tantalum boride Ta5B6 (Cmmm), point defect N_B (site 3 of 3), doped with 16.7% nitrogen
functional: r2SCAN
cell length a: 3.091 Å
b-axis length: 24.61 Å
lattice constant c: 3.178 Å
average distance from the impurity site to the 2 nearest atoms: 2.145 Å
volumetric strain based on volume per atom: 3.280 %

Sc2Sb2SeTe5 (Cm), (010) surface, 6.0 Å film
functional: PBE
electron affinity χ: 4.5 eV

barium lanthanum niobium oxide Ba2LaNbO6 (C2/m)
functional: PBE
calculated max. energy gap near EF: 3.146 eV
calculated occupied-unoccupied gap: 3.146 eV

cubic KBH4 (F-43m), (110) surface, 4.7 Å film
functional: PBE
geometric slab thickness excluding atomic radii: 4.044 Å
minimum nearest-neighbour distance: 1.228 Å

xenotime yttrium orthophosphate
functional: PBE
atomic volume: 12 Å^3/atom
experiment: volume 11.90 Å³/atom (diffraction)

NiO (R-3m), Ga substituting for Ni, 1 in 14
functional: PBE
ΔE_sub: -1.3 eV

lead tin oxide PbSnO2 (P4/nmm), two-dimensional structure, thickness of 4 layers
functional: SCAN
electron affinity χ: 4.1 eV

ordered Mg0.5Zn0.5Se(11-20) surface (P3m1), film thickness 4.1 Å
functional: HSE06@PBE
ionization energy: 6.9 eV

PbGe2Si3C3Sn3 (Cm)
functional: PBE
remark: doubtful: the cell and its end members may not have kept one structure
mixing enthalpy with respect to Cm GeSiCSn and Cm PbSiCSn: 36.97 meV/atom

Tl2As2TiS6 (P-3)
functional: PBE
cell length a: 6.604 Å
lattice constant c: 7.416 Å
ρ: 4.736 g cm⁻³
average nearest-neighbor distance: 2.472 Å
minimum nearest-neighbour distance: 2.302 Å

cadmium magnesium zinc oxide Cd2Mg3ZnO6 (Cm)
functional: PBE
average electron effective mass: 0.24 m0

LiCuO (I4/mmm), (110) surface, 12.0 Å film
functional: PBE
ionization energy: 3.9 eV

NiSe (nickel(II) selenide) (P4/nmm), two-dimensional structure, thickness of 4 layers
functional: PBE+D3(BJ)
average nearest-neighbor distance: 2.353 Å
height difference Δz between the highest and lowest atoms: 18.54 Å
mean interlayer spacing ⟨d⟩: 5.169 Å

ZrBr (zirconium monobromide) (R-3m)
functional: PBEsol
remark: doubtful
density of states within about 0.2 eV of the Fermi energy: 0.204 states/eV per atom

ordered CdS0.8Se0.2(11-20) surface (R3m), film thickness 8.3 Å
functional: PBEsol
ionization energy: 5.9 eV

ScMgSe2I(1 0 0) surface (I-4m2), film thickness 8.5 Å
functional: PBEsol
γ_surf: 0.3 J/m2

Sb2Se2Te, two-dimensional structure
functional: PBE
cell length a: 4.152 Å
height difference Δz between the highest and lowest atoms: 7.167 Å

InLiBr2I2 (P2/m), two-dimensional structure, thickness of 2 layers
functional: PBE+D3
electron affinity χ: 5.1 eV

2H-WSSe (P63mc), two-dimensional structure, thickness of 2 layers
functional: HSE06@PBE
calculated band-gap energy: 1.5 eV
experiment: WSSe (P3m1): optical gap 1.84 eV (film, 1 layer, photoluminescence band centre)

face-centered cubic iridium(0 0 1) surface, film thickness 9.6 Å
functional: vdW-DF-C09
work function Φ: 5.3 eV
experiment: work function 5.67 eV (fcc, single crystal, (001) face)

ordered Si0.5Ge0.25Sn0.25(11-20) surface (P3m1), slab thickness 8.2 Å, H-passivated
functional: r2SCAN
calculated band-gap energy: 1.6 eV

Hf4CN2 (I-4m2)
functional: PBEsol
cell length a: 4.520 Å
lattice constant c: 9.115 Å
ρ: 13.45 g cm⁻³
average nearest-neighbor distance: 2.223 Å
minimum nearest-neighbour distance: 2.173 Å

BaSrTiZrO6 (F-43m), N substituting for O, 16.7% N
functional: PBEsol
total spin magnetic moment of the cell: 1 μB

In3GaAlAs5 (R3m), (11-20) surface, 4.2 Å film
functional: TPSS
ionization energy: 5.2 eV

magnesium zinc oxide MgZn2O3 (Cm), point defect Y_Mg, 1 out of 6
functional: PBE
remark: doubtful: it includes the strain energy of another functional's geometry
ΔE_sub: -1.2 eV

GeSb2Se2Te2 (R3m)
functional: rev-vdW-DF2
calculated band-gap energy: 0.2 eV

indium gallium aluminum oxide InGaAl2O6 (Cm), point defect V_O^0 (next to 2 Al and 1 Ga), 30-atom host supercell, chemical potentials taken from the elemental phases
functional: r2SCAN
remark: doubtful: it includes the strain energy of another functional's geometry
formation energy E_f: 5.3 eV

CuAl2S4, sheet
functional: AM05
remark: doubtful
work function Φ: 6.7 eV

ordered ZnS0.5Se0.5(11-20) surface (P3m1), film thickness 9.9 Å
functional: LDA
electron affinity χ: 3.7 eV

NbSSe (R3m), two-dimensional structure, thickness of 4 layers
functional: PBE+D3(BJ)
energy of cleavage: 0.6 J/m2

tantalum niobium tungsten selenide TaNbW2Se8 (P-6m2), point defect V_Se^0 (site 4 of 4), periodic cell with 36 atoms
functional: PBE+D3(BJ)
density of states within about 0.4 eV of the Fermi energy: 0.419 states/eV per atom

wurtzite aluminium phosphide(10-10) surface, film thickness 16.8 Å
functional: PBE
average nearest-neighbor distance: 2.353 Å
geometric slab thickness excluding atomic radii: 14.99 Å
minimum nearest-neighbour distance: 2.262 Å